Formula; Space group; System; Theory; Remark; Result; experiment
Sr2PtAl; R3m, rhombohedral; uniaxial strain ∥ [11-20]: +2%; PBEsol; -; min. optical phonon freq. at Γ (imag. as negative) 70.26 cm^-1; -
Sn3Pb2Si3; Amm2; -; r²SCAN; -; min. optical phonon freq. at Γ (imag. as negative) 23.31 cm^-1; -
ScAgO2; P63/mmc; -; PBEsol; -; volume 14 A^3/atom; -
antiperovskite La3InO; Pm-3m, cubic; 1.5 GPa; PBEsol; -; min. optical phonon freq. at Γ (imag. as negative) 91.53 cm^-1; -
Ti3Sn; Pm-3m; -; PBEsol; without LO-TO splitting; highest optical phonon frequency at Γ 246 cm^-1; -
NaF2H; P6_3/mmc, hexagonal; -; AFQMC; -; energy of cohesion 3.665 eV per atom; -
TiSe; Pm-3m; -; r²SCAN; -; N(E) within ~0.4 eV of EF 0.538 states/eV per atom; -
TlSbF4; C2, monoclinic; under biaxial strain of -1% in the (001) plane; HSE06; without LO-TO splitting; highest optical phonon frequency at Γ 526 cm^-1; -
PbZrO3; R-3c, rhombohedral; -; MACE-MPA-0+D3(BJ) (machine-learned potential); -; E_f -2.6 eV per atom; -
MoGe2; P6222; -; LDA; -; volume 15 A^3/atom; MoGe2 (Pnma): volume 15.65 Å³/atom (diffraction)
NbMoN2; Pnnm, orthorhombic; -; HSE06; doubtful: it includes the strain energy of another functional's geometry; E_f -0.7 eV per atom; -
Rb2AgSb; Cmcm, orthorhombic; -; r²SCAN; -; calculated bandgap 1.5 eV; -